Computed values

AgSr2LaSe4 (P2/m); DFT (LDA); calculated minimum vertical band gap: 1.115 eV
Hf4RhGa (P4/mmm); TPSS; atomic volume: 19.0 Å^3/atom
ZnCd2HgSe4 (Pmm2); PBEsol+U; atomic volume: 26.7 Å^3/atom
palmierite-type Ba3V2O8; mTASK; calculated bandgap energy: 4.86 eV; vs measured: band gap = 3.8 eV (powder, diffuse reflectance)
K3NaS4O10 (Pm); DFT-PBEsol; lowest optical-branch frequency at the BZ center (negative for an imaginary mode): -59.03 cm⁻¹; relative permittivity εr (electronic contribution, averaged over directions): 2.553; polarization-averaged long-wavelength refractive index: 1.598
CaZn2P2 (P-3m1), +1.5% biaxial strain parallel to (0001); DFT-PBEsol (remark: without LO-TO splitting); highest optical phonon frequency at Γ: 294 cm⁻¹
GaBP2 (P-4m2); WC; atomic volume: 15.7 Å^3/atom
MgAu2Sn (Fm-3m); vdW-DF-cx (remark: without LO-TO splitting); highest optical phonon frequency at Γ: 219 cm⁻¹